WSeS (P$\bar{6}$m2) (uniaxial [11$\bar{2}$0] strain of -2.25%) was studied in GFN1-xTB (tight binding), where its calculated E$_{g}$ equals 0.95 eV. When WSeS (P3m1) is measured, the optical gap is 1.84 eV (film, 1 layer, photoluminescence band centre). Cd3Hg3S4Se2 (Cm) was studied in optB86b-vdW (remark: doubtful: it includes the strain energy of another functional's geometry), where its enthalpy of formation equals -0.39 eV per atom. chalcopyrite AlAgSe$_{2}$ (I$\bar{4}$2d) (under biaxial strain of +3% in the (110) plane) was studied in DFT-PBE (remark: without LO-TO splitting), where its highest phonon wavenumber at q = 0 (without LO–TO splitting) equals 330 cm^-1. Within DFT-PBEsol, AlGaP$_{2}$ (P3m1) is found to have a ρ of 3.246 g/cm³, a mean nearest-neighbour distance of 2.359 Å, a cell parameter a of 3.847 Å, a c of 19.00 Å and an average of the 4 shortest interatomic distances from the P site of 2.362 Å. Li$_{7}$Mo (Fm$\bar{3}$m) was studied in PET-OMat-S (machine-learned potential) (remark: without LO-TO splitting), where its highest phonon wavenumber at q = 0 (without LO–TO splitting) equals 392 cm^-1. CrNaSe$_{2}$ (R$\bar{3}$m) ([0001], [1$\bar{1}$00] shear strain component = +4.5%) was studied in DFT-PBEsol, where its net spin moment equals 0.75 μB/atom. Experimentally, unstrained CrNaSe2 (R-3m) has a saturation moment per atom of 0.75 μB (single crystal, in a saturating field, 2 K, SQUID magnetometry). Within DFT-PBEsol, Fe$_{2}$InAgTe$_{4}$ (I$\bar{4}$2m) (under biaxial strain of -0.75% in the (001) plane) is found to have a calculated E$_{g}$ of 0.00 eV. Al$_{2}$In$_{4}$P$_{3}$As$_{3}$ (Pmm2) was studied in DFT-PBEsol, where its enthalpy of formation equals -0.28 eV per atom. Within EAM (force field), Fe5Pt3Ni2 (P4/mmm) is found to have a G$_{H}$ of 46.84 GPa, an isotropic Young's modulus in the Voigt–Reuss–Hill (VRH) scheme of 129.3 GPa, a c$_{11}$ of 259.1 GPa, a c$_{12}$ of 128.9 GPa, a c$_{13}$ of 173.9 GPa and a c$_{33}$ of 177.8 GPa. 4H-SiC (P63mc before relaxation) was studied in DFT-r2SCAN, where its relative energy E$_{rel}$ (reference: P3m1 structure) equals -0.12 meV/atom. Within DFT-PBE, Ga$_{2}$InScO$_{6}$ (Cm) (under biaxial strain of +1% in the (001) plane) is found to have a strain energy of 1.481 meV/atom and a half-trace of the in-plane stress tensor (compression negative) of 2.159 GPa. HfZr$_{3}$O$_{8}$ (P$\bar{4}$m2) (under biaxial strain of +1% in the (001) plane) was studied in HSE06@PBE, where its calculated E$_{g}$ equals 5.97 eV. Within WC, LuYO3 (P3m1) is found to have a hole conductivity effective mass (directional harmonic mean) of 0.900 mₑ. Within DFT (LDA), TlScS$_{2}$ (P6$_{3}$/mmc) is found to have a hole conductivity effective mass (directional harmonic mean) of 0.293 mₑ. In4As3Sb (Cm) (-0.8% uniaxial strain along [100]) was studied in DFT-PBEsol, where its V/N equals 29.7 Å³ per atom. Within DFT-PBE, H$_{2}$NbBiO$_{6}$ (R$\bar{3}$) is found to have an average electron effective mass of 0.86 mₑ.